## KBa12Sr3Ir8Ta8O48 (F-43m), neutral O vacancy, O-rich
r2SCAN results
formation energy: 4.43 eV

## α-VO<sub>5</sub>S (001) (No. 85)
r2SCAN results
ionization energy: 6.23 eV

## BiKTeO<sub>6</sub> (2-1-14) (No. 149)
r2SCAN results
surface energy: 0.61 J/m²

## Hf<sub>3</sub>GeB<sub>4</sub> (No. 187)
r2SCAN results
shear modulus: 162 GPa
Young's modulus: 384 GPa

## ZnMgTeSe (No. 160)
HSE06 results
magnetic moment: 0.00 μB per atom

## KAgSc2O4 (P-3m1), (01-12) surface
r2SCAN+rVV10 results
ionization energy: 4.34 eV

## Mo<sub>6</sub>La<sub>3</sub>TlO<sub>24</sub> (No. 1)
r2SCANh results
formation energy: -2.45 eV per atom

## Ni<sub>3</sub>TeO<sub>6</sub> (No. 146)
r2SCAN+U results
largest atomic moment: 1.70 μB
magnetisation: 0.00 T
lead of parallel spins over the best other order: -11 meV per magnetic atom
experiment: ordered moment 2.03 μB (for Ni, neutron powder diffraction)

## W<sub>8</sub>Cu<sub>7</sub>AcO<sub>32</sub> (No. 5)
r2SCAN+U results
density: 7.93 g/cm³
energy above competing phases: 43 meV/atom
states at Fermi level: 0.19 per eV per atom

## Ga<sub>2</sub>ZnCu<sub>3</sub>Ni<sub>8</sub>Ge<sub>5</sub> (No. 1)
r2SCAN results
shear modulus: 67 GPa
Young's modulus: 176 GPa

## Bi<sub>3</sub>YO<sub>6</sub> (No. 5)
r2SCAN results
magnetic moment: 0.00 μB per atom

## Bi<sub>2</sub>ThSr (No. 166)
r2SCAN+rVV10 results
bulk modulus: 47 GPa

## TiZn<sub>23</sub>Se<sub>24</sub> (No. 156)
r2SCAN+rVV10 results
density: 5.27 g/cm³
energy above competing phases: 25 meV/atom
cohesive energy: 3.07 eV/atom

## BePbAg<sub>2</sub>S<sub>4</sub> (123) (No. 82)
r2SCAN+rVV10 results
remark: may be polar
surface energy: 0.57 J/m²

## Sr<sub>12</sub>GeAs<sub>3</sub>N<sub>4</sub> (No. 11)
r2SCAN results
formation energy: -0.98 eV per atom

## CaIr2As2 (P3221)
r2SCAN results
volume: 19.9 Å³ per atom

## TcZr<sub>3</sub>Ba<sub>24</sub>O<sub>31</sub>Cl (No. 99)
r2SCAN results
volume: 20.9 Å³ per atom

## AlIrOs<sub>3</sub>Si<sub>3</sub> (No. 166)
r2SCAN results
bulk modulus: 299 GPa

## RuSrLiNaSi (No. 129)
r2SCAN results
volume: 26.7 Å³ per atom

## Fe<sub>11</sub>TiP<sub>8</sub>O<sub>32</sub> (No. 2)
r2SCAN+U results
computed band gap: 1.62 eV

## AuY<sub>2</sub>KO<sub>5</sub> (No. 127)
r2SCAN results
magnetic moment: 0.00 μB per atom

## zinc-blende InN
r2SCAN+rVV10 results
density: 6.91 g/cm³
energy above competing phases: 13 meV/atom
cohesive energy: 3.86 eV/atom
experiment: density 6.97 g/cm³ (cubic, X-ray); InN (P63mc): cohesive energy 3.86 eV per atom (heats of formation)

## Ag<sub>3</sub>SO<sub>4</sub> (No. 225)
r2SCAN results
volume: 13.8 Å³ per atom

## FeCr2O4 (I41/amd)
r2SCAN+U results
overpotential of oxygen evolution: 0.71 V
free energy of the step from OH to O: 1.44 eV
free energy of adsorbed OH: -0.01 eV
distance from 1.6 eV of the free energy of the step from OH to O: 0.16 eV

## Nb<sub>9</sub>Cr<sub>3</sub>S<sub>16</sub> (No. 12)
r2SCAN results
density: 5.09 g/cm³
energy above competing phases: 18 meV/atom
cohesive energy: 5.38 eV/atom

## AgLa<sub>3</sub>Sb<sub>2</sub>Te<sub>2</sub> (No. 24)
r2SCAN+rVV10 results
shear modulus: 28 GPa
Young's modulus: 72 GPa

## V<sub>4</sub>BaC<sub>4</sub> (No. 63)
r2SCAN results
largest atomic moment: 0.06 μB
magnetisation: 0.00 T
size of the spin polarisation at Fermi level: 0.00 %

## Al2WO6 (Pbcn)
r2SCAN+U results
density: 6.49 g/cm³

## YNdSeS<sub>2</sub> (No. 62)
HSE06+D3 results
remark: 4f moments left out
magnetic moment: 0.00 μB per atom

## Mo<sub>2</sub>Te<sub>3</sub>Se (No. 11)
HSE06 results
computed band gap: 1.12 eV

## LuPtP (P-6m2)
r2SCAN results
formation energy: -1.42 eV per atom

## GaZn<sub>2</sub>CdNaSe<sub>4</sub>S (No. 19)
r2SCAN results
computed band gap: 1.76 eV